Ru₂VY (space group No. 225) by r2SCAN => volume 16.1 Å^3/atom
Ti3Ag2Al4 (space group P-3m1) by r2SCAN => volume 16.3 Å^3/atom
BaCO₃·H₂O (space group No. 40) by r2SCAN+rVV10 => volume 12.3 Å^3/atom
ScNbN2 (space group R-3m) by PBEsol => volume 10.7 Å^3/atom
AgTe₂Y (space group No. 164) by r2SCAN+rVV10 => volume 30.8 Å^3/atom
CdMgO₂ (space group No. 122) by HSE06 => volume 13.8 Å^3/atom
O₇Tm₂V₂ (space group No. 227) by r2SCAN+U => volume 11.0 Å^3/atom
Ge₂SiTa₅ (space group No. 140) by r2SCAN => volume 16.2 Å^3/atom
OTeTh (space group No. 129) by r2SCAN => volume 24.4 Å^3/atom [experiment: volume 21.27 Å³/atom (100 K, diffraction)]
Ag2MgI4 (space group I-4) by r2SCAN+rVV10 => volume 36.0 Å^3/atom
CaLaNi₄Si₄ (space group No. 65) by r2SCAN => volume 15.8 Å^3/atom
Cs₈O₃₅TeTi₁₂Zr₄ (space group No. 1) by r2SCAN => volume 18.3 Å^3/atom
AsO₃Sc (space group No. 62) by r2SCAN => volume 11.9 Å^3/atom
SeSi (space group No. 63) by vdW-DF-cx => volume 24.2 Å^3/atom
Al₂Te₄V (space group No. 166) by r2SCAN+rVV10 => volume 29.7 Å^3/atom
Fe₂MgO₁₄Sr₆W (space group No. 5) by r2SCAN+U => volume 12.9 Å^3/atom